DFT results

Compound  Symmetry  System  Theory  Cell volume per atom [Å3/atom]  lab value
Mn2GeTe4  I-42m, #121  -  DFT (LDA)  29.3  -
strontium copper oxide (Sr3Cu2O5)  Immm, #71  -  vdW-DF2  15.2  -
Pt2CuAl  Pmmm  -  DFT (PBEsol)  13.6  -
silver copper gold phosphide (Ag4CuAu3P4)  I-42m, #121  -  DFT (r2SCAN)  17.5  -
Ga2TeSH2  P1, #1  -  rVV10  21.7  -
intermetallic Mo2PtRh  I4/mmm, #139  -  DFT (r2SCAN)  14.8  -
Sr2Au3Ga  Pmm2  -  SCAN+rVV10  24.4  -
calcium magnesium arsenide (CaMg5As4)  P-3m1, #164  -1.5% biaxial strain in the (10-10) plane  MACE-MPA-0 (machine-learned potential)  22.4  -
Ca2AgAuO4  C2/m  -  MS0  14.0  -
inverse perovskite InLa3O  -  -  hybrid DFT (HSE06)  26.2  -
intermetallic LaRhPt  Imma, #74  -  optB88-vdW  19.9  -
intermetallic TaAu4  I4/mmm, #139  -  hybrid DFT (HSE06)  17.5  -
intermetallic SrSn  Cmcm, #63  -  r2SCAN+D3(BJ)  34.3  volume 34.25 Å³/atom (diffraction)
CdMg3Se4  R-3m  -  DFT (r2SCAN)  21.2  -
K2AgLiTeSe  I212121  -  DFT (r2SCAN)  28.0  -
intermetallic TiCr3  Immm, #71  -  DFT (PBEsol)  12.2  -
Cd2OS  P3m1, #156  at 0.5 GPa  hybrid DFT (HSE06)  20.4  -
aluminum lanthanum ruthenium germanide (AlLaRu2Ge2)  P4mm, #99  -  PET-OMat-S (machine-learned potential)  19.7  -
chalcopyrite MgSiAs2  I-42d  -  PET-OMAD-S (machine-learned potential)  23.4  -
CdMgS2  P4/mmm  -  r2SCAN+D4  18.9  -
Rb2SeBr4  I4/mmm, #139  -1% biaxial strain in the (110) plane  SG4  38.2  -
BeMg3Te2S2  Cm  -  DFT (r2SCAN)  25.2  -
Cs5CuSbAs  R3m  -  DFT (PBEsol)  39.7  -
intermetallic Mg2Pd2Al  Immm, #71  -  HSEsol  17.1  -